Calculated properties

formula & space group & case & theory & remark & computed band gap [eV] & expt. \\
\hline
Mg2CdO3 & P-3m1 & - & HSE06 & - & 3.64 & - \\
PSSeZr$_{2}$ & P2/m, monoclinic & - & HSE06+D3(BJ) & - & 0.00 & - \\
Al$_{3}$As$_{2}$Ga$_{2}$P$_{3}$ & Imm2, orthorhombic & at 3 GPa & HSE06 & - & 2.07 & - \\
Cu$_{8}$Ru & I4/mmm, tetragonal & on the lattice of RuNi8 & HSE06 & - & 0.00 & - \\
BaCu2GeS4 & P3121 & at 3 GPa & r²SCAN+D3(BJ)-ATM & - & 1.62 & BaCu2GeS4 (P3121) at ambient pressure: band gap 2.49 eV (UV-vis diffuse reflectance) \\
NiY & P2$_{1}$/m, monoclinic & - & PBEsol & - & 0.00 & - \\
In$_{2}$GaAlO$_{6}$ & P$\bar{6}$m2 & at a pressure of 10 GPa & r2SCAN & - & 2.82 & - \\
Br$_{4}$PbSr & C2/m, monoclinic & - & HSE06 & - & 3.95 & - \\
Ni$_{5}$Zr & Cmmm, orthorhombic & - & r²SCAN+SOC & - & 0.00 & Ni5Zr (AuBe5 type, F-43m): band gap 0 eV (a metal, no gap) \\
CaO$_{6}$Sc$_{2}$Ti & R$\bar{3}$, rhombohedral & - & MS1 & - & 4.06 & - \\
Al$_{4}$MgY & P$\bar{3}$m1, trigonal & - & HSE12s & - & 0.00 & - \\
AlAs$_{2}$Ga & Pmc2$_{1}$, orthorhombic & - & PBEsol & - & 0.98 & - \\
GeSiC2 & R3m & at 15 GPa & LDA & doubtful: the gap is so narrow that the bands may be crossed or inverted & 0.07 & - \\
CoMo$_{3}$ & Immm, orthorhombic & - & PBEsol & - & 0.00 & - \\
Au2ZnSiTe4 & I-4 & - & TPSSh & - & 0.50 & - \\
AuCa$_{2}$Mg & P4/mmm, tetragonal & - & r²SCAN+SOC & - & 0.00 & - \\
N$_{4}$Nb$_{2}$TiZr & Pmmm, orthorhombic & - & MVS & - & 0.00 & - \\
rock-salt CTa & - & +1.5% shear strain between [001] and [110] & HSE12s & - & 0.00 & - \\
Bi$_{4}$O$_{4}$Se$_{3}$ & Amm2, orthorhombic & -2.4% biaxial strain in the (010) plane & LDA & - & 0.38 & - \\
AsGaIn$_{3}$P$_{3}$ & Amm2, orthorhombic & +2% biaxial strain in the (001) plane & evGW0@r²SCAN & - & 1.08 & - \\
BFe$_{6}$GeSi & P$\bar{6}$, hexagonal & - & r²SCAN-L & - & 0.00 & - \\
As$_{2}$PdTi$_{6}$ & P$\bar{6}$2m, hexagonal & - & HSE06 & - & 0.00 & - \\
H$_{6}$IrRbSr & F$\bar{4}$3m, cubic & - & r2SCAN & - & 3.45 & - \\
CaMg$_{2}$NSb & P4/mmm, tetragonal & - & HSE06 & - & 0.66 & - \\